Simulation summary

Task: estimate the MACE-MPA-0 (machine-learned potential) result for NbO6Sr2Ti [P4/mmm] (+0.75% (001) biaxial strain).
Answer: energy relative to the unstrained structure 1.602 meV/atom and direction-averaged in-plane stress σip (positive for tension) 2.591 GPa

Task: estimate the PET-OMat-S (machine-learned potential) result for cubic aluminium phosphide (remark: without LO-TO splitting).
Answer: maximum zone-center phonon frequency (no LO-TO splitting) 427 cm⁻¹
In the lab, AlP (F-43m) shows a zone-centre TO phonon of 54.6 meV (300 K).

Q: What does PBE+D3 give for fluorite silicon dioxide (remark: doubtful: it includes the strain energy of another functional's geometry)?
A: The E_f is -1.69 eV atom⁻¹.
In the lab, SiO2 (P3121) shows a formation enthalpy of -910.9 kJ/mol (298 K, Kubaschewski thermochemical tables).

Task: estimate the MACE-MPA-0 (machine-learned potential) result for CHgOSn [R3m] (+3.6% shear, axes [1-100] and [0001]) (remark: without LO-TO splitting).
Answer: maximum zone-center phonon frequency (no LO-TO splitting) 558 cm⁻¹

Task: estimate the PBEsol result for MoReS6 [P4/m] (at 2 GPa).
Answer: lattice parameter along the a axis 5.922 Å, unit cell dimension c 4.542 Å, density ρ 4.947 g/cc, mean distance to the closest neighbouring atom 2.184 Å, shortest bond length from Mo to its first coordination sphere 2.271 Å and distance from Mo to its farthest first-shell neighbor 2.339 Å

Q: What does SCAN give for Ga3N2As [I-4m2] (-3% biaxial strain in the (100) plane)?
A: The calculated electronic band gap is 0.00 eV.

Task: estimate the PET-OMat-S (machine-learned potential) result for CuO6Pb2W [I4/m] (uniaxial strain ∥ [001]: +2%).
Answer: atomic volume 13.4 Å3/atom

Q: What does PBEsol give for CaF2-type cobalt disilicide (remark: without LO-TO splitting)?
A: The maximum zone-center phonon frequency (no LO-TO splitting) is 345 cm⁻¹.

Task: estimate the PBEsol result for FeCl2 [C2/m] (+0.5% uniaxial strain along [010]) (remark: not the ground state).
Answer: net spin moment 0.00 Bohr magnetons per atom
Experimentally, unstrained FeCl2 (R-3m) has a saturation moment per atom of 1.467 μB (single crystal, in a saturating field, 4.2 K, saturation magnetisation above the metamagnetic transition).

Q: What does AM05+U give for Br2CuFTa [Pmmm] (remark: doubtful: a missing or small moment may come from starting with too little spin, or none)?
A: The density of states within about 0.2 eV of the Fermi energy is 0.538 states/eV per atom.

Task: estimate the r2SCAN result for BaO6PbSn2 [P4/mmm] (remark: doubtful).
Answer: orientationally averaged effective hole mass (harmonic average) 1.447 m₀

Q: What does LDA give for C2SiSn [P-6m2]?
A: The C33 is 35.90 GPa and the C44 is 7.08 GPa.

Q: What does PBEsol give for O6PbSn2Zr [Fm-3m]?
A: The orientationally averaged effective hole mass (harmonic average) is 0.454 m₀.

Task: estimate the PBEsol result for copper germanium selenide [Cm].
Answer: density ρ 5.621 g/cc, mean distance to the closest neighbouring atom 2.371 Å, lattice parameter along the a axis 6.869 Å, lattice parameter b 11.82 Å, unit cell dimension c 6.755 Å and angle between the a and c axes of the conventional cell 109.8 °
Experiment gives Cu2GeSe3 (tetragonal) a density of 5.57 g/cm³ (experimental, not X-ray).

Task: estimate the PBEsol result for GePd4Si [P-6m2].
Answer: density of states within about 0.2 eV of the Fermi energy 0.483 states/eV per atom

Q: What does MACE-MPA-0 (machine-learned potential) give for iron monotelluride [P6_3/mmc] (remark: not the ground state; doubtful: it relaxed to a cell whose proportions differ from the given one's by over 8%)?
A: The E_f is 0.04 eV atom⁻¹.

Task: estimate the PBEsol result for B2MgO6Sr2 [C2/m].
Answer: frequency of the lowest Γ-point optical mode (negative values denote imaginary frequencies) 104.8 cm⁻¹

Q: What does LDA give for zinc silicate [I4/mmm]?
A: The E_f is -1.86 eV atom⁻¹.
Experiment gives Zn2SiO4 (willemite, R-3) a formation enthalpy of -1636.5 kJ/mol (298 K).

Q: What does PBEsol give for Na2In2GeS6 [Cc] (-1.6% uniaxial strain along [001])?
A: The atomic volume is 25.0 Å3/atom.
When unstrained Na2In2GeS6 (Cc) is measured, the volume is 25.07 Å³/atom (293 K, diffraction).

Task: estimate the r2SCAN result for an atomically thin sheet of S3SeW2 (remark: doubtful).
Answer: ionisation energy 5.50 eV

Q: What does PBEsol give for MgO8Rh4Zn [F-43m]?
A: The lattice parameter along the a axis is 8.545 Å, the density ρ is 6.700 g/cc and the mean distance to the closest neighbouring atom is 2.016 Å.

Q: What does PBE give for La2O3 [P-3m1] (+2.4% biaxial strain in the (10-10) plane)?
A: The calculated direct band gap is 3.993 eV.
In the lab, La2O3 (C-form, Ia-3) shows an optical gap of 5.6 eV (film, onset of strong absorption, UV absorption edge).

Q: What does r2SCAN give for CaO2 [I4/mmm]?
A: The density ρ is 3.308 g/cc, the mean distance to the closest neighbouring atom is 1.817 Å, the lattice parameter along the a axis is 3.282 Å, the unit cell dimension c is 6.718 Å and the Ca-site bond length averaged over the 10 nearest neighbours is 2.473 Å.
In experiments on CaO2 (I4/mmm), the density is 3.23 g/cm³ and a = 3.55, c = 5.92 Å (C11).

Task: estimate the SevenNet-0 (machine-learned potential) result for Ag5Co6Ru3 [P3m1] (remark: without LO-TO splitting).
Answer: maximum zone-center phonon frequency (no LO-TO splitting) 322 cm⁻¹

Q: What does PBE give for GaSe4Ta4Te4 [F-43m] (remark: doubtful)?
A: The density of states within about 0.4 eV of the Fermi energy is 0.425 states/eV per atom.

Task: estimate the PBE+D3(BJ) result for GePb3 [P-4m2] (under 3 GPa).
Answer: density of states within about 0.2 eV of the Fermi energy 0.248 states/eV per atom

Task: estimate the PBE0 result for 2H-SnS2 [P-3m1] (+1.8% shear strain between [1-100] and [0001]).
Answer: calculated direct band gap 3.409 eV
As measured, unstrained SnS2 (CdI2 type (C6), P-3m1) has a smallest direct gap of 2.88 eV (direct transition, optical absorption).

Task: estimate the WC result for GeN2OTi [Cc].
Answer: calculated direct band gap 2.690 eV

Q: What does PBEsol give for an atomically thin sheet of SbTe4V (uniaxial ΔL/L0 = +3% along the in-plane direction orthogonal to a shortest lattice vector)?
A: The work function Φ is 5.03 eV.

Task: estimate the PBE result for Mo2W5 [Fmmm] (+0.75% (100) biaxial strain).
Answer: lattice parameter along the a axis 3.161 Å, lattice parameter b 4.524 Å, unit cell dimension c 31.72 Å, density ρ 16.27 g/cc, mean distance to the closest neighbouring atom 2.757 Å and shortest bond length from W to its first coordination sphere 2.757 Å

Q: What does SevenNet-0 (machine-learned potential) give for Si3CGe2 [P3m1] (at 2 GPa)?
A: The atomic volume is 16.8 Å3/atom.

Q: What does PBE give for NiSi [Pmmn]?
A: The bulk modulus is 170 GPa.
Measurements on it find a bulk modulus of 162 GPa (powder, 300 K, diamond anvil cell XRD to 44 GPa).